In the lab, VLuO4 (I41/amd) shows a band gap of 3.87 eV (luminescence excitation spectra). According to GGA-PBEsol, zircon VLuO4 has a calculated least direct gap of 2.91 eV. According to GGA-PBE, smithsonite (ZnCO3) has an isotropic shear modulus of 47.0 GPa, an isotropic Young's modulus of 124 GPa, an isotropic Poisson's ratio of 0.319, an elastic constant C11 of 223 GPa, an elastic constant C12 of 105 GPa and an elastic constant C13 of 67.6 GPa. When CuI (F-43m) is measured, the bulk modulus is 36.6 GPa (powder, high-pressure neutron diffraction). At the vdW-DF-cx level, γ-CuI (F-43m) shows a bulk modulus of 46 GPa. In the lab, AlNi (Pm-3m) shows a C44 of 116.8 GPa (single crystal). According to rVV10, B2 AlNi (Pm-3m) has an elastic constant C33 of 208 GPa, an elastic constant C44 of 116 GPa and an elastic constant C66 of 116 GPa. In experiments on BeAl2O4 (Pnma), the formation enthalpy is -2299 kJ/mol, or -3.404 eV/atom (orthorhombic). At the PET-MAD (a learned potential that was trained on r2SCAN), at its own relaxed structure and not DFT's level, BeAl2O4 (Pnma) shows an energy of formation of -3.24 eV/atom. Experimentally, Ba3Ta2Se9 (P21/c) has a = 7.358, b = 12.374, c = 17.593 Å (monoclinic Ba3TM2Se9 type, 273 K, single-crystal XRD, on the paper's own axes). According to HSE, Ba3Ta2Se9 (P21/c) has a lattice constant a of 7.403 Å, a lattice constant b of 12.571 Å, a lattice constant c of 17.808 Å and a cell angle β of 97.33 degrees. Experimentally, SnCsCl3 (Pm-3m) has an optical gap of 2.83 eV (at room temperature, by diffuse reflectance, on a powder). At the CAM-B3LYP level, cubic perovskite SnCsCl3 (geometry: r2SCAN-rVV10) shows a calculated least direct gap of 3.62 eV. In experiments on ZrS2 (P-3m1), the refractive index is 1.74 (at 589 nm, least principal value). According to HSE, 1T-ZrS2 (geometry: r2SCAN-rVV10) (remark: on the structure from r²SCAN+rVV10, of the electrons alone, at long wavelengths) has a refractive index of 2.71 and a birefringence of 0.751. According to r²SCAN, witherite (BaCO3) has a cohesive energy of 6.09 eV per atom. At the BLYP level, wolframite WNiO4 (remark: the highest of several in any direction) shows a LO phonon at Γ of 802 cm⁻¹. Experimentally, K2Zn(CN)4 (Fd-3m) has a formation enthalpy of -100 kJ/mol (298 K). At the r2SCAN+D4 level, K2Zn(CN)4 (Fd-3m) shows an energy of formation of -0.20 eV/atom. Experiment gives Sc2Al (P63/mmc) a = 4.888, c = 6.166 Å (Ni2In type, powder, X-ray diffraction). According to r2SCAN0, Sc2Al (P63/mmc) has a lattice constant a of 4.892 Å and a lattice constant c of 6.160 Å. When HfSi (Pnma) is measured, the volume is 16.97 Å³/atom (diffraction). According to rVV10, FeB-type HfSi (Pnma) has a volume of 17.3 Å³/atom. In the lab, GaCuTe2 (I-42d) shows a formation enthalpy of -0.4358 eV/atom. At the BLYP level, chalcopyrite GaCuTe2 (I-42d) shows an energy of formation of -0.34 eV/atom. In experiments on Al2Fe3Si3O12 (Ia-3d), the volume is 9.54 Å³/atom (100 K, diffraction). At the HSE06+D3 level, almandine garnet Al2Fe3Si3O12 (remark: D3 may have made this false) shows a volume of 9.3 Å³/atom. Experiment gives HoMnO3 (P63cm) a = 6.141, c = 11.412 Å (diffraction). According to revPBE, HoMnO3 (P63cm) has a lattice constant a of 6.177 Å and a lattice constant c of 11.535 Å.